| formula | space group | system | method | incompressibility [GPa] | experimental value |
|---|---|---|---|---|---|
| SnSi7 | P-4m2, #115 | with the lattice vectors of GeSi7 | PET-OMat-S (machine-learned potential) | 100 | - |
| YN | F-43m | - | PBE | 112 | - |
| InScO3 | R32, #155 | - | MACE-MPA-0 (machine-learned potential) | 160 | - |
| ScMg3 | Pm-3m, #221 | with the lattice vectors of ScIn3 | PBE | 42 | - |
| NiO | R-3m, #166 | - | rigid-ion Morse (force field) | 193 | bulk modulus = 173.7 GPa (298 K, Voigt-Reuss-Hill average of measured pseudocubic elastic constants) |
| Si3Ge3N8 | R3 | - | PET-OMat-S+D3(BJ) (machine-learned potential) | 224 | - |
| MoAg | Pmma, #51 | - | EAM (force field) | 137 | - |
| B2 NiAl | - | - | PET-OMat-S (machine-learned potential) | 158 | bulk modulus = 158 GPa |